A (100) slab of NbO$_{4}$Ti in Cmmm, no. 65 (6.6 Å thick) was studied in DFT-r2SCAN, where its electronic density of states near the Fermi level (within about 0.2 eV) equals 0.406 states/eV per atom.

Within DFT-PBEsol, a neutral Ba vacancy defect in orthorhombic BaBr$_{2}$ (Br-rich limit, 24-atom supercell) is found to have a formation enthalpy of 0.48 eV.

A (010) slab of Pt$_{2}$ScTa in Amm2, no. 38 (5.8 Å thick) was studied in DFT-PBEsol, where its nearest-neighbor distance averaged over all atoms equals 2.615 Å, its height difference between the highest and lowest nuclei in the film equals 4.616 Å and its shortest interatomic contact equals 2.557 Å.

Within DFT-PBEsol, a (110) slab of zinc-blende CdTe (13.8 Å thick) is found to have a CBM depth below vacuum of 4.02 eV. In experiments on CdTe (F-43m), the electron affinity is 4.28 eV (p-type).

A film, in (10$\bar{1}$0) orientation, of AsGa (thickness ~10 Å, P replacing the outermost As atoms) was studied in HSE06@PBE, where its calculated energy band gap equals 1.81 eV.

Within DFT-PBE, CaCu$_{2}$O$_{3}$ in Pmmn, no. 59 is found to have a lattice constant a of 4.151 Å, a lattice constant b of 10.07 Å, a c-axis lattice parameter of 3.660 Å, a theoretical density of 4.671 g/cm3, a nearest-neighbor distance averaged over all atoms of 1.943 Å and an average distance between Ca and its 6 nearest neighbours of 2.396 Å. As measured, CaCu2O3 (Pmmn) has a = 9.946, b = 4.079, c = 3.46 Å (on the paper's own axes).

Within PET-OMat-S (machine-learned potential), a neutral Mg vacancy defect (site 2 of 2) in CdHgMg$_{2}$Te$_{4}$ in Pm, no. 6 (32-atom supercell, referenced to the pure elements) is found to have a formation enthalpy of 3.26 eV.

Within DFT-PBEsol, GaAl3Sb4 in Pm is found to have a K$_{0}$ of 53 GPa.

Within DFT-PBE, AlGa$_{3}$O$_{6}$ in Cm, no. 8 is found to have a cell volume per atom of 10.6 A^3/atom.

A (010) slab of F$_{2}$Sr in Pnma, no. 62 (5.7 Å thick) was studied in PET-MAD-S 1.6+D3(BJ) (machine-learned potential), where its γ$_{surf}$ equals 0.87 J m-2. As measured, F2Sr (fluorite, Fm-3m) has a surface energy of 0.42 J/m² (controlled cleavage).

A (100) slab of B$_{3}$NP$_{2}$ in Imm2, no. 44 (9.0 Å thick) was studied in DFT-HSE06, where its VBM depth below vacuum equals 6.18 eV.

A 2D sheet of MoS$_{2}$Se$_{2}$W in Cm, no. 8 (2-layer stack) was studied in vdW-DF, where its reciprocal of the direction-averaged inverse hole effective mass equals 1.076 m_0.

Within DFT-PBE, a neutral Ce vacancy defect in AsCeNi in P6$_{3}$/mmc, no. 194 (24-atom supercell, referenced to the pure elements) (remark: doubtful: it includes the strain energy of another functional's geometry) is found to have a formation enthalpy of 3.23 eV.

Within PBE+D3(BJ), a 2D sheet of tetradymite-type Sb$_{2}$SeTe$_{2}$ in R$\bar{3}$m, no. 166 (2-layer stack) is found to have a nearest-neighbor distance averaged over all atoms of 2.983 Å, a distance between the outermost atomic planes of 16.89 Å and a mean layer spacing of 9.836 Å.

Within PBE+D3(BJ), a 2D sheet of 3R-MoSe$_{2}$ in R3m, no. 160 (3-layer stack) (remark: doubtful) is found to have a VBM depth below vacuum of 4.99 eV.

Within DFT-PBEsol, Zn5SSe3Te in Imm2 (remark: without LO-TO splitting) is found to have an ω$_{max}$(Γ) of 291 cm^-1.

Within vdW-DF2, a 2D sheet of Cr$_{2}$GeSiTe$_{6}$ in R3, no. 146 (4-layer stack) is found to have a VBM depth below vacuum of 4.97 eV.

Within r2SCAN+rVV10, a 2D sheet of BrCrO in Pmmn, no. 59 (2-layer stack) is found to have a magnetic moment of 1.00 μ_B/atom.

Within DFT (LDA), SnSiGe2 in P-4m2 (remark: doubtful: the gap is so narrow that the bands may be crossed or inverted) is found to have a calculated energy band gap of 0.03 eV.

The (001) surface of ZrNi4As2 in P42/mnm (3.7 Å film) was studied in WC, where its vacuum work function equals 4.51 eV.

A (11$\bar{2}$0) slab of Ba$_{2}$ClP in R$\bar{3}$m, no. 166 (6.9 Å thick) was studied in HSE06@PBE, where its CBM depth below vacuum equals 2.05 eV.

Within HSE06@PBE, a 2D sheet of SSeW in P$\bar{3}$m1, no. 164 (2-layer stack) is found to have a calculated lowest direct band-gap energy E$_{dir}$ of 2.313 eV. Experimentally, SSeW (alloy, P63/mmc) has an optical gap of 1.77 eV (1 layer, micro-photoluminescence peak).

Within revPBE, purple plague (Al$_{2}$Au) in Fm$\bar{3}$m, no. 225 is found to have an electronic density of states near the Fermi level (within about 0.4 eV) of 0.301 states/eV per atom.

Within DFT-PBEsol, a S substitutional on P (next to 3 Ga and 1 In) in As$_{3}$Ga$_{5}$InP$_{3}$ in Pm, no. 6 (1 out of 6) is found to have a ΔE$_{sub}$ of 0.22 eV.